Calculated properties

| formula | symmetry | system | theory | result | observed |
|---|---|---|---|---|---|
| AlIn4BN6 | P3m1, #156 | under an applied pressure of 4 GPa | PBEsol | lattice constant a 3.325 angstrom; lattice parameter c 16.02 angstrom; calculated density 6.289 g/cc; ⟨dNN⟩ 1.935 angstrom; shortest In–neighbor distance in the first coordination shell 2.093 angstrom; first-shell In bond distance (max.) 2.149 angstrom | - |
| SnSiO4 | P2 | +1.6% biaxial strain in the (100) plane | PBEsol | lattice constant a 5.679 angstrom; unit cell dimension b 5.361 angstrom; lattice parameter c 8.530 angstrom; calculated density 4.091 g/cc; ⟨dNN⟩ 1.726 angstrom; shortest Si–neighbor distance in the first coordination shell 1.637 angstrom | - |
| anatase TiO2 | - | under biaxial strain of +1.2% in the (001) plane | PBE | lattice constant a 3.848 angstrom; lattice parameter c 9.549 angstrom; calculated density 3.751 g/cc; ⟨dNN⟩ 1.965 angstrom; shortest Ti–neighbor distance in the first coordination shell 1.965 angstrom; first-shell Ti bond distance (max.) 1.991 angstrom | unstrained TiO2 (anatase, I41/amd): a = 3.779, c = 9.498 Å (powder XRD), density = 3.899 g/cm³ (calculated from X-ray cell) |
| Nb4C3 | R3m, #160 | - | PBEsol | lattice constant a 3.117 angstrom; lattice parameter c 30.48 angstrom; calculated density 7.918 g/cc; ⟨dNN⟩ 2.183 angstrom | - |
| Ti2LaKO6 | Amm2, #38 | - | PBE | lattice constant a 7.848 angstrom; unit cell dimension b 5.578 angstrom; lattice parameter c 5.598 angstrom; calculated density 5.011 g/cc; ⟨dNN⟩ 2.061 angstrom | - |
| Ga5AlAs6 | Cm, #8 | - | PBE | lattice constant a 7.057 angstrom; unit cell dimension b 12.22 angstrom; lattice parameter c 7.057 angstrom; calculated density 4.775 g/cc; ⟨dNN⟩ 2.491 angstrom; cell angle beta (conventional cell) 109.5 deg | - |
| paraelectric NbLiO3 | - | under biaxial strain of +1% in the (11-20) plane | PBE | lattice constant a 5.256 angstrom; lattice parameter c 13.93 angstrom; calculated density 4.455 g/cc; ⟨dNN⟩ 1.995 angstrom; shortest Nb–neighbor distance in the first coordination shell 1.996 angstrom; first-shell Nb bond distance (max.) 2.009 angstrom | unstrained NbLiO3 (R-3c): a = 5.138, c = 13.499 Å (diffraction); unstrained NbLiO3 (ilmenite, R3c): density = 4.628 g/cm³ (single crystal) |
| Nb5HfN6 | C2/m, #12 | - | PBE | lattice constant a 16.23 angstrom; unit cell dimension b 3.115 angstrom; lattice parameter c 5.512 angstrom; calculated density 9.142 g/cc; ⟨dNN⟩ 2.196 angstrom; cell angle beta (conventional cell) 108.6 deg | - |